Computed values

Q: What does r2SCAN meta-GGA give for Ta2Ru in No. 139?
A: The volume per atom is 16.5 Å³/atom.

Q: What does r2SCAN+U give for CoAl4B2O10 in No. 14?
A: The volume per atom is 8.3 Å³/atom.

Q: What does r2SCAN meta-GGA give for the random-alloy phase of LuxBi1−xVO4 (x = 0.5) in No. 88?
A: The volume per atom is 12.0 Å³/atom.

Task: estimate the r2SCAN+rVV10 result for C5H3Br2HgI2N in No. 15.
Answer: volume per atom 19.9 Å³/atom
Experiment gives it a volume of 20.76 Å³/atom (293 K, diffraction).

Task: estimate the r2SCAN meta-GGA result for the random-alloy phase of V2.25Mo0.75Si in No. 223.
Answer: volume per atom 13.2 Å³/atom

Q: What does r2SCAN meta-GGA give for the random-alloy phase of HfxMg1−xB2 (x = 0.75) in No. 191?
A: The volume per atom is 9.8 Å³/atom.

Task: estimate the r2SCAN+rVV10 result for SrCa2Ni in Cmcm.
Answer: volume per atom 32.4 Å³/atom

Task: estimate the r2SCAN meta-GGA result for wurtzite InN in No. 186.
Answer: volume per atom 15.6 Å³/atom
Measurements on it find a volume of 15.39 Å³/atom (diffraction).

Q: What does r2SCAN meta-GGA give for the random-alloy phase of CuxAg1−xGaSe2 (x = 0.5) in No. 122?
A: The volume per atom is 23.3 Å³/atom.

Task: estimate the r2SCAN+rVV10 result for the random-alloy phase of GaTe1−xSex (x = 0.75) in No. 194.
Answer: volume per atom 26.2 Å³/atom

Q: What does r2SCAN+rVV10 give for CrTe3 in P21/c?
A: The volume per atom is 29.2 Å³/atom.

Q: What does r2SCAN+rVV10 give for Nb7S12 in No. 12?
A: The volume per atom is 18.8 Å³/atom.

Task: estimate the r2SCAN meta-GGA result for the random-alloy phase of Ta2.875Ru0.125N5 in No. 63.
Answer: volume per atom 12.8 Å³/atom

Q: What does r2SCAN+U give for Ba2LaTi3O9 in No. 65?
A: The volume per atom is 12.6 Å³/atom.

Task: estimate the r2SCAN+rVV10 result for the random-alloy phase of ZrxMo1−xS2 (x = 0.952) in No. 164.
Answer: volume per atom 22.7 Å³/atom

Q: What does r2SCAN meta-GGA give for a random alloy of Ba0.75Ca0.25Al4 in I4/mmm?
A: The volume per atom is 23.0 Å³/atom.

Task: estimate the r2SCAN+U result for the random-alloy phase of BaMo0.7Zr0.3(PO4)2 in No. 2.
Answer: volume per atom 14.4 Å³/atom

Q: What does r2SCAN+rVV10 give for Sn3GeTe4 in P4/mmm?
A: The volume per atom is 30.4 Å³/atom.

Q: What does r2SCAN meta-GGA give for Ba3Gd2O7 in No. 139?
A: The volume per atom is 17.8 Å³/atom.

Q: What does r2SCAN meta-GGA give for NiIrF6 in No. 163?
A: The volume per atom is 11.7 Å³/atom.

Task: estimate the r2SCAN meta-GGA result for rock-salt TiC.
Answer: volume per atom 10.1 Å³/atom
Experimentally, it has a volume of 10.13 Å³/atom (diffraction).

Task: estimate the r2SCAN+rVV10 result for GeAs in No. 160.
Answer: volume per atom 24.1 Å³/atom

Task: estimate the r2SCAN meta-GGA result for Sc4SbS3 in P63/mmc.
Answer: volume per atom 19.4 Å³/atom

Q: What does r2SCAN meta-GGA give for the random-alloy phase of MnxCo1−xSn2 (x = 0.75) in No. 140?
A: The volume per atom is 20.4 Å³/atom.